WC run on monoclinic Al4Be5Fe2 [C2/m], -3.6% biaxial (001) strain at constant perpendicular cell length finished: mean density of states in a window of roughly ±0.4 eV centred on E_F = 0.354 states/eV per atom
PET-MAD-S 1.6 (machine-learned potential) run on monoclinic ordered Si2.5Ge0.5N4 [Pm], (001)-plane biaxial strain: -3% finished: V/N = 10 A^3/atom
r2SCAN run on rhombohedral thallium bismuth selenide (TlBiSe2) [R-3m], under an applied pressure of 3 GPa finished: temperature of fusion (T_fus) = 1214 K; vs measured: TlBiSe2 (R-3m) at ambient pressure: melting point 995 K (Tl2Se-Bi2Se3 phase diagram)
rSCAN run on monoclinic ordered W0.625Mo0.375 [P2], under an applied pressure of 16 GPa finished: mean density of states in a window of roughly ±0.2 eV centred on E_F = 0.454 states/eV per atom
r2SCAN run on monoclinic HfN6Zr5 [C2/m] finished: V/N = 12 A^3/atom
LDA run on hexagonal InMo3Se3 [P6_3/m] finished: V/N = 21 A^3/atom
PBE0 run on Ba2ZrTiO6 [P4/mmm], +2% biaxial strain in the (100) plane finished: theoretical E_g (direct) = 4.371 eV
EAM (force field) run on orthorhombic TiW2 [Fmmm] finished: lowest zone-center optical phonon frequency (negative if imaginary) = 100.3 cm-1
PBEsol+D3(BJ) run on monoclinic O2SnZn [P2_1/m] finished: V/N = 14 A^3/atom
PBE run on trigonal Be3MgO4 [P3m1] finished: a-axis lattice constant = 2.864 Å, unit-cell parameter c = 9.314 Å, volumetric mass density = 2.894 g/cm3, average nearest-neighbour interatomic distance = 1.665 Å
r2SCAN run on NaSr2SiBr [P4mm] finished: volumetric mass density = 2.336 g/cm3, average nearest-neighbour interatomic distance = 2.995 Å, a-axis lattice constant = 6.157 Å, unit-cell parameter c = 5.742 Å, Br-site bond length averaged over the 4 nearest neighbours = 3.200 Å
PBEsol run on tetragonal Ag3Ni3Sn2 [P4mm], under an applied pressure of 4 GPa finished: a-axis lattice constant = 3.979 Å, unit-cell parameter c = 7.479 Å, volumetric mass density = 10.34 g/cm3, average nearest-neighbour interatomic distance = 2.627 Å, d_min(Ni–first shell) = 2.529 Å, longest Ni bond length in the first coordination shell = 3.202 Å
PBE run on orthorhombic Ge2PbSn [Pmm2], +4.5% shear, axes [010] and [100] finished: mean density of states in a window of roughly ±0.2 eV centred on E_F = 0.191 states/eV per atom, average Fermi velocity = 5.644 10⁵ m/s
PBEsol run on tetragonal CsLiNb2O6 [P4/mmm] finished: Voigt–Reuss–Hill shear modulus = 101.8 GPa, E_Hill = 258.4 GPa, stiffness matrix element C11 = 333.4 GPa, stiffness matrix element C12 = 144.8 GPa, stiffness matrix element C13 = 82.91 GPa
revPBE+D3(BJ) run on rhombohedral ordered In0.4Al0.6As [R3m], (0001)-plane biaxial strain: -1.5% finished: theoretical band gap E_g = 1.0 eV
PBEsol run on tetragonal ordered PbSe0.5Te0.5 [P4/mmm] finished: V/N = 31 A^3/atom